Simulation summary

With a calculation of Ce³⁺'s light (PBEsol ΔSCF and a learned potential's force constants), we obtain for Na₂CaP₄O₁₂ (space group P4/nbm) a Ce³⁺ emission bandwidth at room temperature (each of the two bands) of 134 meV.
With a calculation of Ce³⁺'s light (PBEsol ΔSCF and a learned potential's force constants), we obtain for Ca₂P₂Se₆ (space group P2₁/c) a Ce³⁺ emission bandwidth at room temperature (each of the two bands) of 263 meV.
Calculations on alpha-Sr₃(PO₄)₂ with a calculation of Ce³⁺'s light (PBEsol ΔSCF and a learned potential's force constants) yield a Ce³⁺ emission bandwidth at room temperature (each of the two bands) of 274 meV.
With a calculation of Ce³⁺'s light (PBEsol ΔSCF and a learned potential's force constants), we obtain for SrMgP₂O₇ (space group P2₁) a Ce³⁺ emission bandwidth at room temperature (each of the two bands) of 227 meV.
With a calculation of Ce³⁺'s light (PBEsol ΔSCF and a learned potential's force constants), we obtain for Sr₃H₂(BH₄)₂F₂ (space group C2/m) a Ce³⁺ emission bandwidth at room temperature (each of the two bands) of 382 meV.
Calculations on N-melilite (Y₂Si₃O₃N₄) with a calculation of Ce³⁺'s light (PBEsol ΔSCF and a learned potential's force constants) yield a Ce³⁺ emission bandwidth at room temperature (each of the two bands) of 222 meV.
With a calculation of Ce³⁺'s light (PBEsol ΔSCF and a learned potential's force constants), we obtain for SrIF (space group P4/nmm) a Ce³⁺ emission bandwidth at room temperature (each of the two bands) of 148 meV.
Calculations on cubic YOF (space group F4̄3m) with a calculation of Ce³⁺'s light (PBEsol ΔSCF and a learned potential's force constants) yield a Ce³⁺ emission bandwidth at room temperature (each of the two bands) of 182 meV.